formula & space group & system & expt. & theory & remark & result \\
\hline
C12H12CrO6 & R3 & at 1 GPa & C12H12CrO6 (R3) at ambient pressure: volume = 10.30 Å³/atom (293 K, diffraction) & r2SCAN+D3(BJ) & - & mean atomic volume 9 Å3/atom \\
LuZr4In & Cmmm & - & - & PET-MAD-S 1.6 (machine-learned potential) & - & mean atomic volume 24 Å3/atom \\
InBN$_2$ & P-6m2 & on the lattice of GaBN2 & - & LDA & - & DOS within ~0.2 eV of E$_F$ 0.211 states/eV per atom; mean Fermi velocity ⟨v$_F$⟩ 4.174 10⁵ m/s \\
CaAuIn$_3$ & I4mm & - & - & PBEsol & - & bulk modulus 58 GPa \\
Al3N2As & R32 & - & - & HSE06 & - & calculated lowest direct bandgap 2.849 eV \\
Zr$_2$PtS$_6$ & P-31m & +2% biaxial strain in the (0001) plane, other dimensions held & - & r2SCAN+D3(BJ) & - & absorption edge at α = 10 μm⁻¹ 1.790 eV; reflectance at 589 nm 40.77 %; 589 nm refractive index 3.865; optical constant k at λ = 589 nm 1.559; 193 nm refractive index 1.730; optical constant k at λ = 193 nm 1.614 \\
SrB$_2$PbS$_6$ & R-3 & - & - & MACE-MPA-0 (machine-learned potential) & - & mean atomic volume 24 Å3/atom \\
TiMoWO$_9$ & P4mm & - & - & r²SCAN & - & degree of spin polarisation around E$_F$ -61.19 % \\
hexagonal-diamond Ge & P6$_3$/mmc & +3% biaxial strain in the (11-20) plane & - & Tersoff (force field) & - & strain energy 20.82 meV/atom; average of the two in-plane principal stresses (tension taken as positive) 4.651 GPa \\
La4Zn4InSn3 & Pm & - & - & r2SCAN+SOC & doubtful: it includes the strain energy of another functional's geometry & formation energy -0.6 eV atom⁻¹ \\
Be$_2$Zn$_3$S$_3$Te$_2$ & R3m & +5.4% shear strain between [0001] and [1-100] & - & PBEsol & - & electron effective mass m* 0.20 m_e \\
Sr$_2$Sn$_3$O$_8$ & C2/m & - & - & PBEsol & - & formation energy -2.2 eV atom⁻¹ \\
SrAu$_5$Zn & I-4m2 & at 5 GPa & - & r²SCAN & - & volume strain ε$_V$ -4.170 % \\
YRh$_2$B$_2$C & I4/mmm & at 20 GPa & - & PBEsol+DMFT & - & max. long-lived d moment (PM state) 0.038 μB; largest unscreened (instantaneous) d-shell local moment 1.210 μB; effective mass enhancement 1.051 \\
PdS$_2$Cl$_6$ & P-1 & - & - & rev-vdW-DF2 & - & mean atomic volume 25 Å3/atom \\
TiAgCo$_2$ & P4/mmm & - & - & LAK & doubtful & magnetic moment 0.3 μ_B/atom \\
LaAg$_2$O$_4$ & I4$_1$/a & +0.75% biaxial strain in the (001) plane & - & PBEsol & - & strain energy 0.639 meV/atom; average of the two in-plane principal stresses (tension taken as positive) 1.237 GPa \\
Ti$_3$Co$_2$Au$_3$ & P-62m & at 2 GPa & - & r²SCAN & - & DOS within ~0.2 eV of E$_F$ 0.689 states/eV per atom \\
SrCaPb & Pnma & +1.2% shear strain between [010] and [001] & - & LDA & doubtful: the gap is so narrow that the bands may be inverted & electron effective mass m* 0.13 m_e \\
PdAg$_2$Zn$_2$ & R-3m & - & - & HSE06 & - & calculated E$_{gap}$ 0.0 eV \\
Co$_4$Rh & I4/m & at 8 GPa & - & PBEsol & - & DOS within ~0.2 eV of E$_F$ 1.421 states/eV per atom; degree of spin polarisation around E$_F$ -33.34 %; maximum site-projected spin moment 1.632 μB; magneto-crystalline anisotropy energy per atom (positive values indicate an easy axis) -0.007 meV/atom; MAE per unit volume (positive for easy-axis anisotropy) -0.097 MJ/m³; m$_L$ (most magnetic element) 0.070 μB \\
MgMn3SSe3 & P3m1 & - & - & WC & - & calculated E$_{gap}$ 0.0 eV \\
Ti$_2$MoNi & P4/mmm & on the lattice of Ti2MoPd & - & HSE06 & - & bulk modulus 128 GPa \\
Ba$_4$Ge$_2$N$_4$Br$_2$ICl & P1 & - & - & LDA & - & calculated E$_{gap}$ 2.7 eV \\
Sn2Ge3O8 & C2/m & - & - & PBEsol & - & calculated lowest direct bandgap 3.322 eV \\
HfTiCu$_3$ & P4mm & - & - & LDA & - & calculated E$_{gap}$ 0.0 eV \\
Ti$_4$MoGeSi$_2$ & Imm2 & +2.4% biaxial strain in the (001) plane, other dimensions held & - & r²SCAN & - & DOS within ~0.2 eV of E$_F$ 0.597 states/eV per atom; average of the two in-plane principal stresses (tension taken as positive) 6.817 GPa \\
TiVO$_4$ & I-4m2 & +1.5% biaxial strain in the (001) plane, other dimensions held & - & LAK & - & calculated E$_{gap}$ 0.0 eV \\
ZnTe & F-43m & +2.25% shear strain between [110] and [001] & unstrained ZnTe (F-43m): electron mass = 0.12 m_e (weighted average over directions) & r²SCAN & - & electron effective mass m* 0.11 m_e \\
SnPt$_2$S$_3$Se$_3$ & P3m1 & - & - & r2SCAN+D3(BJ) & - & formation energy -0.5 eV atom⁻¹ \\
Re$_4$Fe$_2$PtCo$_3$ & P4mm & - & - & PBEsol & doubtful & magnetic moment 0.2 μ_B/atom \\
V$_2$Ta$_4$C$_3$N$_3$ & P3m1 & on the lattice of V2W4C3N3 & - & PBEsol+DMFT & - & max. long-lived d moment (PM state) 0.234 μB; largest unscreened (instantaneous) d-shell local moment 1.737 μB; effective mass enhancement 1.111 \\